| Compound | Symmetry | Case | expt. | Theory | Result |
|---|---|---|---|---|---|
| Ti<sub>2</sub>CoBiSr<sub>2</sub>O<sub>9</sub> | P3c1 | - | - | r2SCAN+rVV10 | total magnetic moment per atom 0.00 μ_B/atom |
| Cs8AuTl3In8 | R-3c | - | - | r²SCAN | bulk modulus 11 GPa |
| As2Te2S | R-3m | - | - | HSE06+D3 | optical dielectric constant 32.34; min ω<sub>opt</sub>(Γ) 53 cm-1; wavenumber of the highest vibrational mode at the Brillouin zone center with TO–LO splitting 277 cm-1 |
| PtHfO4 | Imma | - | - | r²SCAN | ΔH<sub>f</sub> -2.16 eV/atom |
| Ti<sub>2</sub>MgN<sub>3</sub> | Immm | spin-orbit: if heavy | - | r²SCAN | phonon-limited resistivity at 300 K along the most conductive direction (r2SCAN, with any spin-orbit correction) 22.83 uOhm cm; resistivity anisotropy ρ<sub>max</sub>/ρ<sub>min</sub> (r2SCAN, with any spin-orbit correction) 1.57; phonon-limited resistivity at 77 K from the Ziman formula (r2SCAN, including any spin-orbit correction) 1.41 uOhm cm; phonon-limited TCR at 300 K 0.473 % per K; Drude relaxation time at 300 K (r2SCAN, with any spin-orbit correction) 8.9 fs; unscreened plasma frequency (r2SCAN, spin-orbit corrected where applicable) 4.57 eV |
| Hf<sub>6</sub>Li<sub>2</sub>CON<sub>6</sub> | Fm-3m | - | - | r²SCAN | smallest principal value of ħω_p 5.14 eV; ratio of the second-largest to the largest principal plasma energy 1; solar absorptance of a flat surface 50 %; T<sub>vis</sub> (daylight, 200 nm thick film) 30 %; plasmonic figure of merit −ε′/ε″ at 555 nm 0.00; reflectivity at 555 nm 11 % |
| Be<sub>3</sub>Li<sub>3</sub>As<sub>2</sub>P | P4/nmm | - | - | r2SCAN, from the elastic constants | compressional wave speed in the polycrystal 6.10 km s⁻¹; S-wave velocity V<sub>S</sub> of the polycrystalline aggregate 3.64 km s⁻¹; Debye temperature θ<sub>D</sub> calculated from elastic constants 490 K |
| Rh3InBi2 | P-6 | - | - | rev-vdW-DF2 | ΔH<sub>f</sub> -0.13 eV/atom |
| TlBaP | Pnma | temperature: 300 | - | r²SCAN | r2SCAN Boltzmann-transport lattice thermal conductivity κ<sub>l</sub> along the best-conducting direction at 300 K 2.17 W/m·K; mean κ<sub>lat</sub> at 300 K with no phonon–isotope scattering (r2SCAN phonon BTE) 1.74 W/m·K; Γ<sub>4ph</sub>/Γ<sub>total</sub> of heat-carrying phonons at 300 K (r2SCAN, BTE) 6.8 %; r2SCAN BTE mean free path Λ<sub>50</sub> at 50% thermal conductivity accumulation at 300 K 20.5 nm; BTE-calculated LTC along the a axis at 300 K using r2SCAN 1.62 W/m·K; component of the lattice thermal conductivity tensor along b at 300 K (DFT-r2SCAN, BTE) 2.17 W/m·K |
| SnGa<sub>2</sub>InO<sub>6</sub> | Pnnm | - | - | r²SCAN | smallest principal value of ħω_p 0.61 eV; ratio of the second-largest to the largest principal plasma energy 0.41; solar absorptance of a flat surface 70 %; T<sub>vis</sub> (daylight, 10 nm thick film) 93 %; plasmonic figure of merit −ε′/ε″ at 633 nm 0.14; reflectivity at 633 nm 22 % |
| V<sub>3</sub>FeO<sub>8</sub> | Amm2 | - | - | r2SCAN+U | mean atomic volume 10.2 A^3/atom |
| GeNS | Pbcn | - | - | r²SCAN | total magnetic moment per atom 0.00 μ_B/atom |
| ZnMoTi<sub>2</sub> | Fm-3m | - | - | r²SCAN | ΔH<sub>f</sub> -0.18 eV/atom |
| Mg4Sb2Te | R-3m | - | - | HSE06 | calculated E<sub>g</sub>^dir 1.58 eV |
| SnZrO<sub>4</sub> | Cmmm | - | - | r²SCAN | ρ 6.06 g/cc; formation energy with respect to competing phases 41 meV atom⁻¹; atomisation energy per atom 6.15 eV/atom |
| W<sub>3</sub>Ni<sub>2</sub>Cs<sub>2</sub>O<sub>12</sub> | P2<sub>1</sub>3 | - | - | r²SCAN | modulus of rigidity 33 GPa; Young modulus 82 GPa |
| tricalcium tungstate | R3 | - | Ca3WO6 (P21/c): volume 12.91 Å³/atom (diffraction) | r2SCAN+U | mean atomic volume 13.3 A^3/atom |
| Cs<sub>3</sub>KNa<sub>2</sub>Y<sub>2</sub>O<sub>2</sub>F<sub>10</sub> | C2/c | - | - | r2SCAN+rVV10 | mean atomic volume 18.2 A^3/atom |
| TaTiN<sub>2</sub> | P6<sub>3</sub>/mmc | - | - | Meep, on r2SCAN | contrast of the reticle's dense line/space pattern 98.7 %; reticle-induced offset in best focus between two pitches 6.4 nm |
| La3Ag3Bi4 | I-43d | - | - | r²SCAN | mean atomic volume 28.2 A^3/atom |
| Bi3O4F2 | P42/mnm | - | - | r2SCAN+rVV10 | spin polarization of the current (negative for minority spin) 0.00 %; r.m.s. velocity on the Fermi surface 2.40 10⁵ m/s; smallest principal value of the plasma frequency tensor 1.38 eV; electron mean free path–resistivity product λρ_0 43.0 10⁻¹⁶ Ω m²; product of bulk resistivity and mean free path along the most favourable axis 35.6 10⁻¹⁶ Ω m²; resistivity times electron mean free path along the axis where the product is largest 74.1 10⁻¹⁶ Ω m² |
| WNpO<sub>6</sub> | Pc | - | - | HSE06, on the structure from r2SCAN+U, of the electrons alone, at long wavelengths | birefringence 0.326; refractive index n 2.140 |
| AcVO3 | Pm-3m | - | - | r²SCAN | ΔH<sub>f</sub> -3.28 eV/atom |
| Al<sub>2</sub>ZnCsAs<sub>3</sub> | P4<sub>2</sub>/mmc | temperature: 300 | - | Boltzmann equation in PET-MAD, on a structure that the potential relaxed and DFT didn't | κ<sub>C</sub>/(κ<sub>P</sub> + κ<sub>C</sub>) at 300 K (phonon BTE, ML potential) 2.13 %; MLIP-BTE ratio of four-phonon to total scattering for heat-conducting modes at T = 300 K 9.1 %; thermal-conductivity-weighted median phonon mean free path at 300 K from the BTE with a machine-learning interatomic potential 89.0 nm; a-axis lattice thermal conductivity at 300 K (BTE, machine-learned potential) 5.64 W/m·K; MLIP-based phonon thermal conductivity in the b direction at 300 K from Boltzmann transport theory 5.64 W/m·K; c-axis lattice thermal conductivity at 300 K from the Boltzmann transport equation with a machine-learned potential 6.03 W/m·K |